First-principles data

With r2SCAN+U, we obtain for Ca1 Mn2 O6 Sr1 [Cmmm] a computed minimum vertical gap between the valence and conduction bands of 0.97 eV.
Calculations on matlockite (PbClF) [P4/nmm] with r²SCAN yield an electric field gradient Vzz at Pb of 3.64 ×10²¹ V/m², a (Vxx − Vyy)/Vzz at the Pb site of 0.00, an electric field gradient Vzz at Cl of -2.95 ×10²¹ V/m², a (Vxx − Vyy)/Vzz at the Cl site of 0.00, a modulus of the chlorine nuclear quadrupole coupling e²Qq/h of 5.83 MHz and a highest zero-field quadrupole resonance frequency of the Cl nuclei of 2.92 MHz.
With HSE, we obtain for In1 O6 Ru1 Sr2 [P2₁/c] a computed band gap of 2.63 eV.
Experimentally, InBi (P4/nmm) has a volume of 29.88 Å³/atom (diffraction). Calculations on zinc-blende indium monobismuthide with r2SCAN+rVV10 yield a cell volume per atom of 37.8 Å3/atom.
With r²SCAN, we obtain for PtAg6Au5 [Immm] a DOS at the Fermi level of 0.23 per eV per atom.
Calculations on Co1 Nd2 O6 Pt1 [P2₁/c] with r2SCAN+U yield a maximum sphere-projected spin moment ms without 4f moments of 2.55 μB and an energy difference E_non-AM − EAM between the most stable non-altermagnetic and altermagnetic orders of -2.6 meV per magnetic atom.
With r²SCAN, we obtain for Sr5Mg19Si12 [P-62m] a mean net atomic charge of Sr from Bader analysis of 1.37 e, a mean net atomic charge of Mg from Bader analysis of 1.52 e and a mean net atomic charge of Si from Bader analysis of -2.98 e.
Calculations on Cu5ZnAl2 [I4/mmm] with r²SCAN yield a free-carrier plasma frequency of 8.15 eV, an rms band velocity at the Fermi level of 11.5 ×10⁵ m/s, a product of electrical resistivity ρ and carrier mean free path λ of 8.74 ×10⁻¹⁶ Ω m², a lowest plasma frequency ωp of 8.02 eV, a maximum plasma energy ħω_p of 8.21 eV and a resistivity scaling figure of merit ρλ for the best axis of 8.53 ×10⁻¹⁶ Ω m².
Calculations on In1 Y2 Zn6 [P3̄m1] with r²SCAN yield a B0 of 79 GPa.
Calculations on C₁₂H₂₀Cl₈N₂Ni₃O₂ [P1̄] with r2SCAN+rVV10 yield a ⟨V_Bader⟩(N) of 13.5 Å3, a ⟨V_Bader⟩(H) of 5.0 Å3, a ⟨V_Bader⟩(Ni) of 9.9 Å3, a ⟨V_Bader⟩(C) of 10.5 Å3, a ⟨V_Bader⟩(O) of 15.7 Å3 and a ⟨V_Bader⟩(Cl) of 28.0 Å3.
Calculations on Ce1 N5 Si3 [P2₁2₁2₁] with r²SCAN yield a K/G of 1.69, a longitudinal speed of sound of 8.18 km s⁻¹, a transverse speed of sound of 4.71 km s⁻¹, a vm of 5.23 km s⁻¹, a Debye characteristic temperature of 685 K and a κL,min of 1.9 W m-1 K-1.
With r²SCAN, we obtain for Al2 Rh1 Zr6 [P6̄2m] a bare Drude plasma energy of 3.74 eV, a smallest principal value of unscreened ħω_p of 2.37 eV, a lowest plasmon energy of 15.62 eV, a total solar absorptance of an opaque surface of 42 %, a visible transmittance T_vis at a film thickness of 10 nm of 21 % and an energy width ΔE of the hyperbolic window of 0.00 eV.